DFT results

At the MACE-MPA-0 (machine-learned potential) level, Au₃AgCu₂ (space group P4/mmm, No. 123) (remark: without LO-TO splitting) shows a highest-frequency Γ mode without LO–TO splitting of 180 1/cm. According to r²SCAN, SiC (space group Imm2, No. 44) ((100) biaxial strain, ε = +1.6%) (remark: without LO-TO splitting) has a highest-frequency Γ mode without LO–TO splitting of 888 1/cm. In the lab, unstrained SiC (3-layer polytype, F-43m) shows a highest zone-centre phonon of 795 cm⁻¹ (Raman). At the PET-MAD-S 1.6+D3(BJ) (machine-learned potential) level, Y₄Se₃SCl₄ (space group Fmm2, No. 42) (remark: without LO-TO splitting) shows a highest-frequency Γ mode without LO–TO splitting of 276 1/cm. According to MACE-MPA-0 (machine-learned potential), Zn₂Ga₂O₅ (space group R3m, No. 160) (+3% (101̄0) biaxial strain, out-of-plane dimension fixed) (remark: without LO-TO splitting) has a highest-frequency Γ mode without LO–TO splitting of 573 1/cm.